DFT results

Calculations on CuDy₃SiS₇ [P6₃] with r2SCAN yield an enthalpy of formation of -1.78 eV per atom.
With r²SCAN+U, we obtain for Co₃BaO₆ [C2/m] an enthalpy of formation of -1.61 eV per atom.
Calculations on Cu2Al2TeSe3 [C2] with r2SCAN yield an enthalpy of formation of -0.66 eV per atom.
With r2SCAN, we obtain for dirubidium chromate [Pnma] an enthalpy of formation of -2.15 eV per atom. Measurements on Rb2CrO4 (Pnma) find a formation enthalpy of -338 kcal/mol (298 K).
Calculations on ordered Mg₀.₂Hg₀.₈Te [P3m1] with r²SCAN+rVV10 yield an enthalpy of formation of -0.32 eV per atom.
With r2SCAN, we obtain for Li5NBr2 [Immm] an enthalpy of formation of -1.12 eV per atom.
Calculations on barium copper tin sulfide [P3₁21] with r2SCAN yield an enthalpy of formation of -0.97 eV per atom.
With r²SCAN+U+rVV10, we obtain for CoCl₂·H₂O [Pna2₁] an enthalpy of formation of -1.09 eV per atom. As measured, CoCl2(H2O)1 (phase not stated) has a formation enthalpy of -147 kcal/mol, or -1.06 eV/atom (298.15 K).
Calculations on pyrochlore yttrium digermanate with r2SCAN yield an enthalpy of formation of -2.85 eV per atom.
With r2SCAN, we obtain for GaBe₂CuSe₄ [I-42m] an enthalpy of formation of -0.73 eV per atom.
Calculations on sodium pentafluorotellurate(IV) [Pnma] with r2SCAN yield an enthalpy of formation of -2.52 eV per atom.
Calculations on GaAl3O6 [P-1] with r2SCAN yield an enthalpy of formation of -2.99 eV per atom.
Calculations on CuAlS2 [P-4m2] with r2SCAN yield an enthalpy of formation of -0.96 eV per atom.
With r2SCAN, we obtain for Ti₆CN₂ [P4₂/mnm] an enthalpy of formation of -1.23 eV per atom.
With r2SCAN, we obtain for SrVAsO6 [P-31c] an enthalpy of formation of -2.32 eV per atom.
Calculations on TlCuSe [P4/nmm] with r²SCAN+rVV10 yield an enthalpy of formation of -0.29 eV per atom. Measurements on TlCuSe (P4/nmm) find a formation enthalpy of -81.37 kJ/mol (298 K, EMF of cells with a Cu+ solid electrolyte).